{"compound": "cubic sodium tungsten bronze (NaO₃W)", "system": "(3 1 0) slab", "method": "PBEsol", "work function [eV]": 3.92}
{"compound": "rock-salt MnN", "space_group": "Fm-3m", "system": "(210) surface", "method": "r2SCAN", "work function [eV]": 3.91}
{"compound": "B₂Ir₅MnZr₂", "space_group": "P4/mbm", "system": "(1 1 0) slab", "method": "r2SCAN", "work function [eV]": 3.99}
{"compound": "C₃Hf₂Ta", "space_group": "C2/m", "system": "(1 3 1) slab", "method": "r2SCAN", "work function [eV]": 3.49}
{"compound": "CaPd2Ga2", "space_group": "P4/nmm", "system": "(101) surface", "method": "r2SCAN", "work function [eV]": 3.28}
{"compound": "Be₃ReSiW", "space_group": "P6₃mc", "system": "(112̄0) slab", "method": "r2SCAN", "work function [eV]": 4.86}
{"compound": "Au₃N₄Ti₆", "space_group": "P3̄1m", "system": "(0001) slab", "method": "r2SCAN", "work function [eV]": 4.25}
{"compound": "Ni3Pt2", "space_group": "P-1", "system": "(-121) surface", "method": "r2SCAN", "work function [eV]": 5.09}
{"compound": "CReTa", "space_group": "P4/nmm", "system": "(0 0 1) slab", "method": "r2SCAN", "work function [eV]": 3.43}
{"compound": "Cu₃Ni", "space_group": "Pm3̄m", "system": "(2 2 1) slab, without spin polarization", "method": "r2SCAN", "work function [eV]": 4.64}
{"compound": "ThMnB2", "space_group": "Pnma", "system": "(112) surface", "method": "r2SCAN", "work function [eV]": 3.33}
{"compound": "Bi₈Rh₅", "space_group": "P1̄", "system": "(1̄ 1 1) slab", "method": "r2SCAN+rVV10", "work function [eV]": 4.03}
{"compound": "Zr3B4C", "space_group": "R-3m", "system": "(01-15) surface", "method": "r2SCAN", "work function [eV]": 3.69}
{"compound": "Ti3N", "space_group": "P63/mmc", "system": "(10-12) surface", "method": "r2SCAN", "work function [eV]": 3.77}
{"compound": "GaNb₃Si₅", "space_group": "P3₁21", "system": "(303̄1) slab", "method": "r2SCAN", "work function [eV]": 4.28}
{"compound": "NiGa3", "space_group": "P-3m1", "system": "(10-10) surface, no spin", "method": "r2SCAN", "work function [eV]": 4.27}
{"compound": "HfVP", "space_group": "Pnma", "system": "(112) surface", "method": "r2SCAN", "work function [eV]": 3.94}
{"compound": "LaMnSi", "space_group": "Pnma", "system": "(100) surface", "method": "r2SCAN", "work function [eV]": 4.14, "experiment": "LaMnSi (P4/nmm): work function 3.2 eV"}
{"compound": "AuPd", "space_group": "I4₁/amd", "system": "(1 1 2) slab", "method": "r2SCAN", "work function [eV]": 5.30}
{"compound": "Al₂LiPt", "space_group": "Fm3̄m", "system": "(1 1 0) slab", "method": "r2SCAN", "work function [eV]": 3.73}
{"compound": "Hf₂Se₃", "space_group": "Fddd", "system": "(0 0 1) slab", "method": "r2SCAN", "work function [eV]": 4.02}
{"compound": "CHf₂Mg₄", "space_group": "P3̄m1", "system": "(0001) slab", "method": "r2SCAN", "work function [eV]": 3.98}
{"compound": "Au₂Ca₃Ni₃", "space_group": "R3̄m", "system": "(101̄7) slab, without spin polarization", "method": "r2SCAN", "work function [eV]": 3.13}
{"compound": "Sc2TaS6", "space_group": "P-31m", "system": "(112) surface", "method": "r2SCAN+D4", "work function [eV]": 6.10}
{"compound": "CaO₃Ta", "space_group": "Pnma", "system": "(0 0 1) slab", "method": "r2SCAN", "work function [eV]": 3.39}
{"compound": "Nb2MoAu2", "space_group": "I4/mmm", "system": "(110) surface", "method": "r2SCAN+rVV10", "work function [eV]": 4.77}
{"compound": "Ni₂SiZn", "space_group": "P4/mmm", "system": "(1 0 3) slab, without spin polarization", "method": "r2SCAN", "work function [eV]": 4.65}
{"compound": "L11 CuPt", "space_group": "R3̄m", "system": "(011̄2) slab", "method": "r2SCAN", "work function [eV]": 5.31}
{"compound": "Rh3BO6", "space_group": "Pnma", "system": "(121) surface", "method": "r2SCAN", "work function [eV]": 5.60}
{"compound": "MgCuGa2", "space_group": "Cmcm", "system": "(112) surface", "method": "r2SCAN", "work function [eV]": 4.24}
{"compound": "ZrTiC", "space_group": "F-43m", "system": "(100) surface", "method": "r2SCAN", "work function [eV]": 3.56}
{"compound": "In₃KPt", "space_group": "P4/nmm", "system": "(0 0 1) slab", "method": "r2SCAN+rVV10", "work function [eV]": 2.39}